- Pt3Al (P4/mbm, tetragonal): HISS density of states within about 0.4 eV of the Fermi level 0.380 states/eV per atom
- Ir4Si5 (P2_1/m, monoclinic), Sb-on-Ir substitution (next to 3 Ir and 7 Si), 1 of 16 replaced: MS-B86bl density of states within about 0.4 eV of the Fermi level 0.201 states/eV per atom
- LaPt2Al3 (P6/mmm, hexagonal): r²SCAN+SOC density of states within about 0.4 eV of the Fermi level 0.501 states/eV per atom
- USi3 (Pm-3m, cubic), Sr-on-U substitution, 1 of 8 replaced: DFT-PBEsol density of states within about 0.4 eV of the Fermi level 0.837 states/eV per atom
- Sc4Zn3Al (R-3m, rhombohedral), neutral Zn on the Sc site (8-fold site), supercell of 32 atoms: DFT-HSE06 density of states within about 0.4 eV of the Fermi level 0.510 states/eV per atom
- Pd7SeTe8 (Cm), far pair: DFT-HSE06 density of states within about 0.4 eV of the Fermi level 0.463 states/eV per atom
- GeSi8C (Imm2, orthorhombic): OFR2 density of states within about 0.4 eV of the Fermi level 0.058 states/eV per atom
- Ni2AuAgSn4 (C2/m, monoclinic): DFT-PBEsol density of states within about 0.4 eV of the Fermi level 0.449 states/eV per atom
- Pd5AgSn3 (P6_3/mcm, hexagonal), neutral Pd vacancy (11-fold site), supercell of 36 atoms: DFT-r2SCAN density of states within about 0.4 eV of the Fermi level 0.340 states/eV per atom
- Ni4Co8PdPt3 (P3m1): DFT-HSE06 density of states within about 0.4 eV of the Fermi level 0.352 states/eV per atom, spin polarisation near the Fermi level -15.72 %, largest spin moment on one atom 2.215 μB, energy of mixing from NiCo2Pd and NiCo2Pt in the P3m1 structure -26.42 meV/atom
- Hf6GaBi2 (P-62m, hexagonal): rev-vdW-DF2 density of states within about 0.4 eV of the Fermi level 0.412 states/eV per atom
- Ti2W7 (P-3m1), V substituting for W (next to 4 Ti and 10 W), 1 in 28: rev-vdW-DF2 density of states within about 0.4 eV of the Fermi level 0.752 states/eV per atom
- ScTaRuIr (F-43m), neutral Sc vacancy, 32-atom cell: r²SCAN+SOC density of states within about 0.4 eV of the Fermi level 0.724 states/eV per atom
- Sc4SiTe3 (I4/mmm, tetragonal), Ni-on-Si substitution, 1 of 4 replaced: DFT-r2SCAN density of states within about 0.4 eV of the Fermi level 0.425 states/eV per atom
- GeSbTe3, two-dimensional crystal: DFT-HSE06 density of states within about 0.4 eV of the Fermi level 0.423 states/eV per atom
- Hf8C3N2 (C2/m, monoclinic), neutral Hf vacancy (next to 2 C and 1 N), supercell of 26 atoms: SCAN+rVV10 density of states within about 0.4 eV of the Fermi level 0.367 states/eV per atom
- Co3Cu2Al8 (Cmmm, orthorhombic): DFT-r2SCAN density of states within about 0.4 eV of the Fermi level 0.349 states/eV per atom
- A15 Nb3Ga (Pm-3n): DFT (LDA) density of states within about 0.4 eV of the Fermi level 1.304 states/eV per atom
- Mn2RhSe4 (P1, triclinic): r²SCAN+rVV10 density of states within about 0.4 eV of the Fermi level 0.383 states/eV per atom, spin polarisation near the Fermi level -32.80 %, largest spin moment on one atom 4.293 μB
- YMn6Ge6 (P6/mmm): DFT (LDA) density of states within about 0.4 eV of the Fermi level 0.542 states/eV per atom, spin polarisation near the Fermi level 4.17 %, largest spin moment on one atom 2.289 μB [experimental value: ordered moment = 1.98 μB (for Mn, 2 K, neutron diffraction)]
- MnCo2Al (P4/mmm, tetragonal): DFT-HSE06 density of states within about 0.4 eV of the Fermi level 0.569 states/eV per atom, spin polarisation near the Fermi level -37.08 %, largest spin moment on one atom 3.561 μB
- ZrNbGe2Sb2 (P4mm, tetragonal), neutral Nb on the Zr site, supercell of 24 atoms: DFT (LDA) density of states within about 0.4 eV of the Fermi level 0.326 states/eV per atom
- Ti3Ni4 (R-3, rhombohedral), Zr-on-Ni substitution (8-fold site), 6.25% Zr doping: vdW-DF2 density of states within about 0.4 eV of the Fermi level 1.000 states/eV per atom
- AuGeP2 (I-42d), neutral Ge-on-P antisite, 32-atom cell: rev-vdW-DF2 density of states within about 0.4 eV of the Fermi level 0.396 states/eV per atom